tetragonal FeNi2 (I4/mmm), Fe-site Co (CoFe), 11.1% Co-doped; DFT-PBE; density of electronic states g(E) within roughly 0.4 eV on either side of the Fermi level 0.936 states/eV per atom; spin polarization P close to the Fermi level -50.93 %; total spin moment per cell 33.65 μ_B; maximum atom-resolved spin moment 2.690 μ_B
monoclinic Zn2SSe (Cm), (0 1 0) surface, 5.8 Å thin film; DFT-PBEsol; electron affinity 3.72 eV
cubic GaIn3N4 (P-43m), neutral vacancy on the Ga sublattice (VGa), 32-atom host supercell, chemical potentials taken from the elemental phases; DFT-PBE; ΔE_f 6.98 eV
monoclinic MgP2TiS6 (C2), two-dimensional crystal, number of layers: 2; PBE+rVV10L (remark: not the ground state); magnetic moment per atom 0.18 μB/atom
wurtzite magnesium sulphide; DFT-PBEsol; bulk modulus B 58 GPa [experiment: MgS (Fm-3m): bulk modulus 78.9 GPa (powder, high-pressure equation of state)]
ZrTeSe, two-dimensional crystal; WC; theoretical energy gap 0.00 eV
monoclinic In3Al3Sb4As2 (Cm); DFT-PBEsol; average distance from Sb to its 4 nearest neighbors 2.725 angstrom
RuIr2 (P-3m1), (0001) surface, 13.4 Å film; PW91 (remark: doubtful: it includes the strain energy of another functional's geometry); surface energy γ 1.99 J/m2
trigonal WSSe (P-3m1), two-dimensional crystal, 1 monolayer; DFT-PBE (remark: doubtful); E_vac − E_VBM 5.77 eV
Cs4SnPb3I12 (Im-3m); PET-MAD-S 1.6 (machine-learned potential); bulk modulus B 15 GPa
monoclinic SnGeSiN4 (Pm), neutral vacancy on the Ge sublattice (VGe) (site 1 of 2), 28-atom host supercell, chemical potentials taken from the elemental phases; DFT (LDA) (remark: doubtful: it includes the strain energy of another functional's geometry); ΔE_f 9.27 eV
monoclinic HfGeO4 (hafnium germanate) (P2/c); PBE0; theoretical energy gap 5.89 eV
trigonal CdZrSb2 (P3m1), Cd-site Cu (CuCd), 16.7% Cu-doped; DFT-PBE; a 4.754 angstrom; lattice parameter c 6.057 angstrom; average distance from the dopant site to its 4 nearest neighbors 2.713 angstrom; relative change in volume per atom -2.668 %
InAlN2 (I-42d), (110) surface, 10.0 Å film; HSE06@PBE; E_vac − E_VBM 6.15 eV
cubic HfPtSi (F-43m), neutral vacancy on the Si sublattice (VSi), 24-atom host supercell, chemical potentials taken from the elemental phases; DFT-PBEsol; ΔE_f 3.87 eV
monoclinic Sb4Se3SI4 (Pm); PBE+D3(BJ); volume 30.3 Å^3/atom
orthorhombic Ti2CuAl (Pmmm); DFT-PBE; a 2.910 angstrom; length of lattice vector b 3.910 angstrom; lattice parameter c 5.376 angstrom; theoretical density 5.056 g/cm^3; ⟨d_NN⟩ 2.663 angstrom; smallest interatomic separation 2.637 angstrom
anhydrous sodium sulfate-V, (0 1 0) surface, 12.2 Å thin film; rSCAN (remark: doubtful: it includes the strain energy of another functional's geometry); surface energy γ 0.49 J/m2
PdNiGeSi (P21/m), (010) surface, 5.2 Å film; DFT-PBE; surface energy γ 1.23 J/m2
orthorhombic Ge3SiO8 (Pmmm), Ge-site Ga (GaGe) (site 1 of 3), substituted fraction x = 1/9; PBE+D3 (remark: doubtful); total spin moment per cell 0.003 μ_B; maximum atom-resolved spin moment 0.000 μ_B
Ta2O5 (Cmmm), (010) surface, 19.7 Å film; MACE-MPA-0 (machine-learned potential); surface energy γ 0.69 J/m2
Ga4Al4N2As5P (Cm); DFT (LDA) (remark: doubtful: it includes the strain energy of another functional's geometry); Ga2Al2NP3–Ga2Al2NAs3 mixing energy (Cm endmembers as reference) 9.042 meV atom⁻¹
orthorhombic CrOCl (chromium(III) oxychloride) (Pmmn), two-dimensional crystal, 1 monolayer; rVV10; theoretical energy gap 0.83 eV [experiment: bulk CrOCl (Pmmn): band gap 3.2 eV]
InAlO2 (P63/mmc), neutral Al vacancy, 32-atom cell, from the pure elements; PBE+D3(BJ) (remark: doubtful: it includes the strain energy of another functional's geometry); ΔE_f 10.79 eV